First-principles data

When a (10-10)-oriented surface of In<sub>3</sub>Se (space group R-3m, rhombohedral) (d<sub>slab</sub> = 4.5 Å) is calculated with r2SCAN+D3(BJ) (remark: doubtful), the E<sub>vac</sub> − E<sub>F</sub> is 4.25 eV.
When a (11-20)-oriented surface of ordered AlP<sub>0.5</sub>As<sub>0.5</sub> (space group R-3m, rhombohedral) (d<sub>slab</sub> = 3.6 Å) is calculated with PBEsol, the E<sub>vac</sub> − E<sub>VBM</sub> is 4.55 eV.
When a neutral S vacancy (site 2 of 5) in Cd2Zn3S5 (space group Cm) (30-atom cell, from the pure elements) is calculated with LDA (remark: doubtful: it includes the strain energy of another functional's geometry), the energy of formation is 3.79 eV.
We ran r2SCAN+D3(BJ) on a P-for-S substitution (next to 3 Bi) in Bi<sub>3</sub>SbS<sub>3</sub>Te<sub>3</sub> (space group Cm, monoclinic) (1-in-9 replacement) (remark: doubtful: the moment doesn't fit the electron count, so bands are partly filled on this k-mesh) and found that its net μ<sub>spin</sub> per cell is 0.555 μB and its highest spin moment of any atom is 0.074 μB.
When a neutral Al-site vacancy (4-fold site) in ordered BaIn<sub>2.5</sub>Al<sub>1.5</sub> (space group P-4m2, tetragonal) (supercell size: 30 atoms, reference: pure elements) is calculated with r2SCAN, the energy of formation is 0.71 eV.
When Ta<sub>2</sub>CaO<sub>6</sub> (space group C2/m, monoclinic) is calculated with HSE06, the formation energy per atom is -3.09 eV per atom.
We ran rev-vdW-DF2 on a Sb-for-Si substitution in GaPd<sub>2</sub>SrSi (space group P4/nmm, tetragonal) (1-in-8 replacement) and found that its mean density of states in a window of roughly ±0.4 eV centred on E<sub>F</sub> is 0.543 states/eV per atom.
When ordered Ba<sub>0.5</sub>Ca<sub>0.5</sub>Pb<sub>2</sub> (space group Pnma, orthorhombic) is calculated with PBEsol, the mean density of states in a window of roughly ±0.4 eV centred on E<sub>F</sub> is 0.516 states/eV per atom.
We ran PET-OMat-S (machine-learned potential) on ULi<sub>2</sub>N<sub>2</sub> (space group P-3m1, trigonal) and found that its formation energy per atom is -0.99 eV per atom.
We ran HSE06 on the (11-20) surface of Ba4Rh2AuZn (space group P-6m2) (4.5 Å film) (remark: doubtful: it includes the strain energy of another functional's geometry) and found that its specific surface energy is 0.41 J/m2.
We ran rev-vdW-DF2 on a (100)-oriented surface of CaCs<sub>2</sub>I<sub>4</sub> (space group I4/mmm, tetragonal) (d<sub>slab</sub> = 15.1 Å) (remark: doubtful: it includes the strain energy of another functional's geometry) and found that its specific surface energy is 0.18 J/m2.
Experimentally, SrY2O4 (Pnma) has a longitudinal speed of sound of 6.175 km/s (polycrystal, 99% dense, ultrasonic pulse-echo), a transverse speed of sound of 3.479 km/s (polycrystal, 99% dense, ultrasonic pulse-echo) and a Debye temperature of 471 K (ceramic, from elastic constants, 98.8% dense, sound velocity). When SrY2O4 (space group Fd-3m) is calculated with r2SCAN, the Poisson's ratio (Voigt–Reuss–Hill average) is 0.343, the polycrystalline longitudinal sound velocity is 6.067 km/s, the transverse elastic wave velocity in the polycrystal is 2.963 km/s and the Debye temperature from elastic wave velocities is 387.4 K.
We ran r2SCAN+SOC on Cu<sub>7</sub>Ag<sub>3</sub> (space group P4mm, tetragonal) (remark: doubtful: it includes the strain energy of another functional's geometry) and found that its formation energy per atom is 0.07 eV per atom.
When a (101)-oriented surface of PdRhLa<sub>4</sub> (space group P4/mcc, tetragonal) (d<sub>slab</sub> = 9.5 Å) is calculated with HSEsol, the E<sub>vac</sub> − E<sub>F</sub> is 2.77 eV.
When N substituting for C (site 4 of 5) in GeC (space group P3m1) (1 in 15) is calculated with TPSS (remark: doubtful: it includes the strain energy of another functional's geometry), the substitution energy is 0.55 eV.
When Ga<sub>2</sub>Cd<sub>2</sub>ZnLa<sub>2</sub> (space group Cm, monoclinic) is calculated with PBEsol, the transverse elastic wave velocity in the polycrystal is 2.063 km/s and the Debye temperature from elastic wave velocities is 241.9 K.
When a (110)-oriented surface of Ir<sub>2</sub>La<sub>3</sub>Ca<sub>2</sub> (space group C2/m, monoclinic) (d<sub>slab</sub> = 11.2 Å) is calculated with r2SCAN, the mean density of states in a window of roughly ±0.2 eV centred on E<sub>F</sub> is 0.784 states/eV per atom.
We ran TASK on a 2D form of GaSBr (space group Pmn2<sub>1</sub>, orthorhombic) (number of layers: 1) and found that its conduction band minimum below the vacuum level is 3.43 eV.
We ran r2SCAN on a (001)-oriented surface of Sn<sub>2</sub>AuPd<sub>8</sub> (space group Immm, orthorhombic) (d<sub>slab</sub> = 6.0 Å) and found that its specific surface energy is 1.51 J/m2.
We ran LDA on IrCdRbCl<sub>6</sub> (space group P312, trigonal) (remark: doubtful: it includes the strain energy of another functional's geometry) and found that its formation energy per atom is -1.25 eV per atom.
When neutral In on the Pd site (site 3 of 5) in InPd<sub>14</sub>Zr (space group P4/mmm, tetragonal) (supercell size: 32 atoms, reference: pure elements) is calculated with PBEsol, the energy of formation is -1.72 eV.
We ran r2SCAN on Rh<sub>9</sub>Y<sub>2</sub>Ca (space group C2/m, monoclinic) and found that its cell parameter a is 9.079 Å, its b is 5.242 Å and its c-axis lattice parameter is 9.164 Å.
We ran SevenNet-0 (machine-learned potential) on a neutral Se vacancy defect (site 1 of 2) in SSeTeZn₃ (space group Pm) (24-atom supercell, referenced to the pure elements) and found that its energy of formation is 3.06 eV.
When a neutral F interstitial defect in RuLu<sub>6</sub>O<sub>12</sub> (space group R-3, rhombohedral) (38 atoms/cell) is calculated with PBEsol, the mean density of states in a window of roughly ±0.4 eV centred on E<sub>F</sub> is 0.265 states/eV per atom, the DOS spin polarization near E<sub>F</sub> is 63.52 %, the net μ<sub>spin</sub> per cell is 5 μB and the highest spin moment of any atom is 1.504 μB.
We ran r2SCAN on AlGa<sub>4</sub>N<sub>2</sub>As<sub>3</sub> (space group Cm, monoclinic) and found that its volume is 17.9 Å³/atom.
We ran HSE06 on a film with its surfaces parallel to the (100) planes of SnMgP (~9 Å thick, indexed on the ordered crystal's axes, outermost Mg replaced by In) and found that its calculated band gap is 0.00 eV.
When ordered CdSe<sub>0.6</sub>Te<sub>0.4</sub> (space group R3m, rhombohedral) is calculated with PET-MAD-S 1.6 (machine-learned potential), the formation energy per atom is -0.67 eV per atom.
When In3GaSb2Bi2 (space group C2) is calculated with r2SCAN, the formation energy per atom is -0.15 eV per atom.
Experiment gives GaSe (phase not stated) an electron affinity of 3.35 eV. When a 2D form of γ′-GaSe (number of layers: 1) is calculated with r2SCAN+D3(BJ), the conduction band minimum below the vacuum level is 3.62 eV.
When a (010)-oriented surface of InPt<sub>2</sub>SrSb (space group P2<sub>1</sub>/m, monoclinic) (d<sub>slab</sub> = 9.0 Å) is calculated with HSE12s+SOC (remark: doubtful: the cells may differ in a second way, such as a distortion that only some of them made, so their differences needn't come from the stated change), the mean density of states in a window of roughly ±0.2 eV centred on E<sub>F</sub> is 0.439 states/eV per atom.
When a (010)-oriented surface of PbCl2-type EuCl<sub>2</sub> (d<sub>slab</sub> = 6.6 Å) is calculated with PBEsol, the highest spin moment of any atom is 6.872 μB.
When TiTa2Si6 (space group C222) is calculated with PET-MAD-S 1.6 (machine-learned potential), the formation energy per atom is -0.49 eV per atom.